First-principles data

1. ScPtAuCu in Pmmm, +1.5% biaxial strain in the (001) plane: r2SCAN lattice constant b 4.009 Å, density 12.92 g/cm³, mean distance to the nearest neighbour 2.816 Å, shortest distance from Cu to its first shell of neighbours 2.816 Å, longest distance from Cu to its first shell of neighbours 2.851 Å, strain normal to the (001) plane -2.227 %
2. LiZnFeO₃ in C2: PBEsol (remark: doubtful: it relaxed to a cell whose proportions differ from the given one's by over 8%) volume 9 Å³ per atom
3. HgBe₄SeTe₄ in Cm, at 4.5 GPa: HSE06 calculated smallest direct gap 1.520 eV
4. Sc₃AlIn₂F₁₄ in Imm2: r2SCAN onset of strong absorption (10 per μm) 4.612 eV, reflectance at 589 nm 7.274 %, refractive index at 589 nm 1.739, extinction coefficient at 589 nm 0.000, refractive index at 193 nm 1.396, extinction coefficient at 193 nm 0.890
5. Mn₂Al₃Ga₃ in C222, +1.2% biaxial strain in the (001) plane: PBEsol (remark: doubtful) energy relative to the unstrained cell 2.897 meV/atom
6. La₂Li₃AlGa₄ in P4̄m2: r2SCAN density 4.962 g/cm³, mean distance to the nearest neighbour 2.712 Å, lattice constant a 4.354 Å, lattice constant c 10.67 Å, mean distance from the Ga site to its first shell of neighbours 2.583 Å
7. zirconium triselenide (ZrSe₃), two-dimensional structure, +1.2% biaxial strain in its plane: r2SCAN mean distance to the nearest neighbour 2.544 Å, height between the outermost atoms 6.161 Å, shortest distance from Zr to its first shell of neighbours 2.744 Å, longest distance from Zr to its first shell of neighbours 2.934 Å
8. Cu₂MnSiS₃Se in Cm, at 5 GPa: HSE06 largest spin moment on one atom 4.440 μB
9. Co₃Sn₂Sb in P4/mmm: PBEsol (remark: doubtful) refractive index at 589 nm 2.710
10. CdMnTe₂ in Cm: mBJ largest spin moment on one atom 4.208 μB
11. HfTi₂Fe₃Ir₃Ga₃ in Imm2: PET-OMat-S (machine-learned potential) bulk modulus 199 GPa
12. Ti2IrAl5 in C2/m: PBEsol volume 15 Å³ per atom
13. BaHfP₂ in R3̄m: PET-OMat-S (machine-learned potential) formation energy -1.1 eV per atom
14. gray arsenic in R3̄m: rVV10 volume 24 Å³ per atom [measured: volume 21.52 Å³/atom (299 K, diffraction)]
15. Ni₁₂SnSi₃ in P4/mmm: r2SCAN formation energy -0.3 eV per atom
16. ReTe2Cl12 in P-1, +2.4% uniaxial strain along [001]: B1WC largest spin moment on one atom 2.406 μB
17. Pd₄NiAuSn₂ in Pmmm, on the lattice of Pd4NiCuSn2: PBEsol density of states within about 0.2 eV of the Fermi level 0.387 states/eV per atom
18. Ga₄Te₂SeS in R3m: r²SCAN+rVV10 mean electron effective mass 0.18 electron masses
19. Hf₂Ti₂IrCu in P4/mmm: HSE06 calculated band gap 0.0 eV
20. Sn₃GeO₈ in Pmmm, -1% biaxial strain in the (010) plane: LDA mean electron effective mass 0.17 electron masses
21. SrAg2SnS3Se in P2: r2SCAN formation energy -0.9 eV per atom
22. C₁₀H₆Tl₂F₄N₄ in C2/m: rVV10 (remark: without LO-TO splitting) highest zone-center phonon frequency 3239 cm⁻¹
23. Zn₂AuAl in P4/mmm: PBEsol (remark: without LO-TO splitting) highest zone-center phonon frequency 240 cm⁻¹
24. Mo₄GaTe₄Se₄ in F4̄3m: TM calculated band gap 0.0 eV